{"formula": "LN-type zinc metatitanate", "xc": "r2SCAN", "lattice thermal conductivity along a at 300 K by the Boltzmann equation in r2SCAN [W/(m K)]": 5.14, "lattice thermal conductivity along b at 300 K by the Boltzmann equation in r2SCAN [W/(m K)]": 5.14, "lattice thermal conductivity along c at 300 K by the Boltzmann equation in r2SCAN [W/(m K)]": 5.67, "free path beyond which half of the heat is carried at 300 K by the Boltzmann equation in r2SCAN [nm]": 34.5, "mean lattice thermal conductivity with one isotope of each element at 300 K by the Boltzmann equation in r2SCAN [W/(m K)]": 5.36, "share of the heat-carrying phonons' scattering that is by four-phonon collisions at 300 K by the Boltzmann equation in r2SCAN [%]": 11.0}
{"formula": "lead aluminate", "sg": "Ama2", "xc": "Boltzmann equation in r2SCAN", "share of the lattice thermal conductivity that is tunnelling between modes at 300 K by the Boltzmann equation in r2SCAN [%]": 16.73, "ratio of the best direction's lattice thermal conductivity to the worst's at 300 K by the Boltzmann equation in r2SCAN": 1.50, "lattice thermal conductivity in its worst direction at 300 K by the Boltzmann equation in r2SCAN [W/(m K)]": 1.83, "mean width of the phonons, as a share of their frequency, in r2SCAN at 300 K [%]": 2.8, "mean lattice thermal conductivity at 300 K by the Boltzmann equation in r2SCAN [W/(m K)]": 2.21}
{"formula": "Sr2HoMoO6", "sg": "P21/c", "xc": "r2SCAN", "depth of absorption at 30.4 nm by TDDFT [nm]": 11.4, "depth of absorption at 58.4 nm by TDDFT [nm]": 10.8, "reflectance at 30.4 nm by TDDFT [%]": 2.73, "reflectance at 58.4 nm by TDDFT [%]": 4.24}
{"formula": "LaO(O2)", "sg": "Cmcm", "xc": "r2SCAN", "remark": "the magnetic order is undecided", "largest atomic moment [μB]": 0.33, "magnetisation [T]": 0.00, "lead of parallel spins over the best other order [meV per magnetic atom]": -1}
{"formula": "Mo3Sb2O12", "sg": "P21/c", "xc": "HSE06", "electronic permittivity": 3.94, "lowest optical vibration at Γ [cm⁻¹]": 29, "highest vibration at Γ, with the longitudinal shift [cm⁻¹]": 1038}
{"formula": "Sr10Fe10O29", "sg": "Pmmm", "xc": "r2SCAN+U, Reuss's bound at 300 K", "Reuss bulk modulus at 300 K by r2SCAN+U [GPa]": 140.7}
{"formula": "PbLa2Te4", "sg": "I-42d", "xc": "HSE06", "net magnetic moment [μB/atom]": 0.0}
{"formula": "hexagonal Mn3Ge", "xc": "r2SCAN", "largest atomic moment [μB]": 3.67, "magnetisation [T]": 0.56, "size of the spin polarisation at Fermi level [%]": 27, "lead of parallel spins over the best other order [meV per magnetic atom]": -88, "experiment": "ordered moment = 2.4 μB (D0_19, for Mn, 77 K, composition Mn3.4Ge); Mn3Ge (D0_22, I4/mmm): saturation magnetisation = 0.09 T (298 K)"}
{"formula": "antifluorite dimagnesium silicide", "xc": "AMSET (on HSE06's bands)", "mobility of electrons in the photodiode [cm²/(V s)]": 420.5, "mobility of holes in the photodiode [cm²/(V s)]": 200.5}
{"formula": "CaMg2Sb2", "sg": "P-3m1", "xc": "HSE06", "volume [Å³/atom]": 28, "experiment": "volume = 28.51 Å³/atom (diffraction)"}
{"formula": "Ca2Y2O5", "sg": "Cmce", "xc": "HSE06", "calculated least direct gap [eV]": 5.32, "calculated band gap with spin-orbit coupling [eV]": 5.31, "density [g/cm³]": 4.82, "energy above competing phases [meV/atom]": 131}
{"formula": "MnVO4", "sg": "Pnma", "xc": "r2SCAN+U", "net magnetic moment [μB/atom]": 0.0}
{"formula": "ordered Ga0.25Al0.75N", "sg": "Cm", "xc": "r2SCAN", "electron-phonon coupling λ with 0.1 holes per atom in r2SCAN": 0.33, "logarithmic mean energy of the phonons that couple with 0.1 holes per atom in r2SCAN [meV]": 35.8, "superconducting temperature by anisotropic theory with 0.1 holes per atom in r2SCAN [K]": 0.3, "superconducting temperature with 0.1 holes per atom in r2SCAN [K]": 0.3}
{"formula": "RbCuHfSe3", "sg": "Cmcm", "case": "temperature: 600, bands: hse06, carriers: electrons, doping: 19", "xc": "derived from AMSET without the carriers' screening of phonons (r2SCAN's bands fitted to HSE06's, with spin-orbit coupling), and from the phonons' Boltzmann equation (r2SCAN)", "peak figure of merit with electrons at 600 K for the lattice scaled from 300 K": 0.439}
{"formula": "ScMn6Sn6", "sg": "P6/mmm", "xc": "r2SCAN+DMFT at 600 K with a fixed double counting, paramagnetic, with an assumed rate for phonons", "resistivity at 600 K by DMFT [μΩ cm]": 227, "paramagnet's Seebeck coefficient at 600 K by DMFT [μV/K]": -3}
{"formula": "AgAlSeS", "sg": "I2_12_12_1", "xc": "BSE on r2SCAN", "linear dichroism of the S K edge [Mb]": 0.08, "depth of the S K edge's first peak under the conduction band by the Bethe-Salpeter equation [eV]": -1.0}
{"formula": "In2Se2S", "sg": "I4_1md", "xc": "HSE06", "calculated least direct gap [eV]": 2.33, "calculated band gap with spin-orbit coupling [eV]": 2.26, "density [g/cm³]": 4.05, "energy above competing phases [meV/atom]": 27}
{"formula": "AgMg2GaSe4", "sg": "Pmn2_1", "case": "temperature: 300", "xc": "derived from AMSET without the carriers' screening of phonons (r2SCAN's bands fitted to HSE06's, with spin-orbit coupling), and from the phonons' Boltzmann equation (r2SCAN+rVV10)", "peak figure of merit with holes at 900 K for the lattice scaled from 300 K": 0.409}
{"formula": "Cd2ZnSe3", "sg": "Cc", "xc": "HSE06", "calculated band gap [eV]": 1.8, "experiment": "Cd2ZnSe3 (alloy, P63mc): band gap = 1.99 eV (295 K, photoluminescence)"}
{"formula": "Zn2In2O5", "sg": "Cm", "xc": "r2SCAN", "density [g/cm³]": 6.31, "energy above competing phases [meV/atom]": 93, "cohesive energy [eV/atom]": 4.10}
{"formula": "Ca3Bi2O", "sg": "Cmcm", "xc": "HSE06", "volume [Å³/atom]": 27}
{"formula": "ThCu2As2 (201)", "sg": "Pnma", "xc": "r2SCAN", "surface energy [J/m2]": 1.1}
{"formula": "Y3Cu2Ga", "sg": "P-3m1", "case": "(01-13) surface", "xc": "r2SCAN", "work function [eV]": 3.3}
{"formula": "Ba3In2O5Te", "sg": "Pmma", "case": "spin polarisation off", "xc": "r2SCAN", "density [g/cm³]": 6.48, "cohesive energy [eV/atom]": 4.77}
{"formula": "Ti6VO12", "sg": "R-3", "xc": "Meep, on r2SCAN", "wire-grid extinction ratio at 248 nm [dB]": 20.8, "wire-grid transmittance at 248 nm [%]": 51}
{"formula": "InAl2N3", "sg": "Cmc2_1", "xc": "HSE06+D3", "calculated band gap [eV]": 3.7}
{"formula": "Tb2PdSb4", "sg": "P-4m2", "xc": "phonons alone in r2SCAN, at 300 K", "mean free path of electrons at 300 K in r2SCAN [nm]": 5.8}
{"formula": "BiInSe", "sg": "Pnma", "xc": "r2SCAN+rVV10", "density [g/cm³]": 7.27, "energy above competing phases [meV/atom]": -17, "cohesive energy [eV/atom]": 3.08}
{"formula": "AgCuHgSiTe4", "sg": "I-4", "xc": "strained cells' levels (r2SCAN, without spin-orbit coupling)", "electrons' deformation potential [eV]": 6.4}
{"formula": "Sc2HfO5", "sg": "Cmcm", "case": "gap: G0W0, wavelength: 355, thickness: 500", "xc": "r2SCAN with independent particles and G0W0's gap", "spread of the onset of absorption between polarisations [eV]": 0.19, "absorption coefficient at 355 nm [per μm]": 0.00, "limiting solar efficiency of a film 500 nm thick [%]": 0.0, "electronic permittivity by independent particles": 3.46, "Abbe number": 54.0}
{"formula": "cobalt phosphoselenide", "sg": "Pbca", "xc": "r2SCAN+rVV10", "bulk modulus [GPa]": 143}
{"formula": "Y2ScN3", "sg": "P-3m1", "xc": "phonons at Γ and the response to a field (r2SCAN+rVV10)", "static permittivity, as AMSET was given it": 65.8, "polar phonon's effective energy [meV]": 72}